crystal, space group, functional, remark, formation enthalpy [eV atom⁻¹], lab value
NbB2, R-3m, rSCAN, doubtful: it includes the strain energy of another functional's geometry, -0.66, "NbB2 (P6/mmm): formation enthalpy -180 kJ/mol (give or take 0.016, one of five measurements, from −0.60 to −0.85 eV, at 298 K)"